Computed values

Cu2O (Pn-3m) by GGA-PBEsol => unit-cell parameter a 4.232 Å, density 6.270 g/cm3, nearest-neighbor distance averaged over all atoms 1.832 Å, d_min(O–first shell) 1.832 Å, longest O bond length in the first coordination shell 1.832 Å [experiment: a = 4.268 Å (cuprite, simple cubic, powder, 293 K, quoted earlier experiment), density = 6.14 g/cm³ (cuprite, 298 K, specific gravity)]
Cs2PbCl6 (Fm-3m) by GGA-PBEsol => unit-cell parameter a 10.42 Å, density 4.027 g/cm3, nearest-neighbor distance averaged over all atoms 2.793 Å, d_min(Cs–first shell) 3.684 Å, longest Cs bond length in the first coordination shell 3.684 Å [experiment: a = 10.42 Å (K2PtCl6 type)]
dolomite MgCaC₂O₆, at p = 6 GPa by GGA-PBEsol => unit-cell parameter a 4.767 Å, cell length c 15.29 Å, density 3.053 g/cm3, nearest-neighbor distance averaged over all atoms 1.466 Å, d_min(Ca–first shell) 2.318 Å, longest Ca bond length in the first coordination shell 2.318 Å [experiment: MgCaC2O6 (dolomite, R-3) at ambient pressure: a = 4.808, c = 16.01 Å (299 K, X-ray diffraction), density = 2.85 g/cm³ (specific gravity)]
CdTi₂ (#139), under biaxial strain of -0.8% in the (001) plane by GGA-PBEsol => unit-cell parameter a 2.794 Å, cell length c 13.42 Å, density 6.596 g/cm3, nearest-neighbor distance averaged over all atoms 2.790 Å, d_min(Ti–first shell) 2.788 Å, longest Ti bond length in the first coordination shell 3.087 Å [experiment: unstrained CdTi2 (C11b, I4/mmm): a = 2.865 Å]
scheelite-type MoBaO₄, at p = 6 GPa by GGA-PBEsol => unit-cell parameter a 5.466 Å, density 5.453 g/cm3, nearest-neighbor distance averaged over all atoms 1.912 Å, d_min(Mo–first shell) 1.769 Å, longest Mo bond length in the first coordination shell 1.769 Å, volume change -7.650 % [experiment: MoBaO4 (scheelite, I41/a) at ambient pressure: density = 4.975 g/cm³; MoBaO4 (tetragonal, I41/a) at ambient pressure: a = 5.572, c = 12.8 Å (ball-milled 5 h at 500 rpm, 24 nm crystallites, powder XRD)]
delta-TiH₂, at p = 3 GPa by r²SCAN => unit-cell parameter a 4.381 Å, density 3.941 g/cm3, nearest-neighbor distance averaged over all atoms 1.897 Å, d_min(Ti–first shell) 1.897 Å, longest Ti bond length in the first coordination shell 1.897 Å, volume change -1.932 % [experiment: TiH2 (Fm-3m) at ambient pressure: a = 4.465 Å (diffraction); TiH2 (fcc, Fm-3m) at ambient pressure: density = 3.75 g/cm³]
PdHf₂ (#139), under biaxial strain of -0.5% in the (001) plane by GGA-PBEsol => unit-cell parameter a 3.243 Å, cell length c 10.71 Å, density 13.67 g/cm3, nearest-neighbor distance averaged over all atoms 2.848 Å, d_min(Pd–first shell) 2.848 Å, longest Pd bond length in the first coordination shell 2.848 Å [experiment: unstrained PdHf2 (C11b, I4/mmm): a = 3.251, c = 11.061 Å]
zincite (ZnO), under uniaxial strain of +1% in the [0001] direction by GGA-PBEsol => unit-cell parameter a 3.227 Å, cell length c 5.277 Å, density 5.679 g/cm3, nearest-neighbor distance averaged over all atoms 1.975 Å, d_min(Zn–first shell) 1.975 Å, longest Zn bond length in the first coordination shell 1.982 Å [experiment: unstrained ZnO (P63mc): density = 5.606 g/cm³ (bulk); unstrained ZnO (wurtzite, P63mc): a = 3.24, c = 5.2 Å]
GaIn₃N₄ (#115) by GGA-PBEsol => unit-cell parameter a 3.429 Å, cell length c 9.792 Å, density 6.783 g/cm3, nearest-neighbor distance averaged over all atoms 2.088 Å
wurtzite BP by GGA-PBEsol => unit-cell parameter a 3.180 Å, cell length c 5.275 Å, density 3.004 g/cm3, nearest-neighbor distance averaged over all atoms 1.952 Å, average bond length from P to its 4 closest atoms 1.958 Å [experiment: BP (cubic, F-43m): density = 2.9 g/cm³ (298 K)]
α-rhombohedral B by GGA-PBEsol => unit-cell parameter a 4.873 Å, cell length c 12.49 Å, density 2.516 g/cm3, nearest-neighbor distance averaged over all atoms 1.720 Å, d_min(B–first shell) 1.666 Å, longest B bond length in the first coordination shell 1.987 Å [experiment: a = 4.908, c = 12.567 Å (α-rhombohedral, hexagonal axes); B (phase not stated): density = 2.3 g/cm³ (crystalline)]
wurtzite InN, under biaxial strain of -3% in the (0001) plane by GGA-PBEsol => unit-cell parameter a 3.425 Å, cell length c 5.837 Å, density 7.215 g/cm3, nearest-neighbor distance averaged over all atoms 2.124 Å, d_min(N–first shell) 2.124 Å, longest N bond length in the first coordination shell 2.142 Å [experiment: unstrained InN (hexagonal, P63mc): a = 3.548 Å; unstrained InN (wurtzite, P63mc): density = 6810 kg/m³ (300 K)]
LiNO₃ (#167), under biaxial strain of +2.4% in the (0001) plane by GGA-PBEsol => unit-cell parameter a 4.801 Å, cell length c 14.73 Å, density 2.337 g/cm3, nearest-neighbor distance averaged over all atoms 1.444 Å, d_min(O–first shell) 1.262 Å, longest O bond length in the first coordination shell 1.262 Å [experiment: unstrained LiNO3 (R-3c): a = 4.692, c = 15.215 Å (single crystal, single-crystal X-ray diffraction); unstrained LiNO3 (hexagonal, R-3c): density = 2.38 g/cm³]
Al₂PSb (#115), at p = 4 GPa by GGA-PBEsol => unit-cell parameter a 4.036 Å, cell length c 5.718 Å, density 3.685 g/cm3, nearest-neighbor distance averaged over all atoms 2.428 Å, d_min(Al–first shell) 2.379 Å, longest Al bond length in the first coordination shell 2.575 Å
anti-rutile Ti₂N, under uniaxial strain of +2.4% in the [110] direction by GGA-PBEsol => unit-cell parameter a 4.951 Å, cell length c 2.990 Å, density 4.975 g/cm3, nearest-neighbor distance averaged over all atoms 2.057 Å, d_min(N–first shell) 2.046 Å, longest N bond length in the first coordination shell 2.109 Å [experiment: unstrained Ti2N (P42/mnm): density = 4.91 g/cm³ (X-ray density); unstrained Ti2N (rutile, P42/mnm): a = 4.945, c = 3.034 Å]
Ag (Fm-3m) by GGA-PBEsol => unit-cell parameter a 4.054 Å, density 10.75 g/cm3, nearest-neighbor distance averaged over all atoms 2.867 Å, d_min(Ag–first shell) 2.867 Å, longest Ag bond length in the first coordination shell 2.867 Å [experiment: a = 4.08 Å, density = 10.5 g/cm³ (bulk)]